In experiments on NdScO3 (Pnma), the refractive index is 2.15 (film, ellipsometry at 400 nm). According to HSEsol, orthorhombic perovskite NdScO3 (remark: of the electrons alone, at long wavelengths) has a RI of 2.07 and a n_max − n_min of 0.0489.
In experiments on CePt2 (Fd-3m), a = 7.73 Å (MgCu2 type (C15), X-ray diffraction). According to PBE0, CePt2 [Fd-3m] has a lattice parameter along the a axis of 7.767 Å.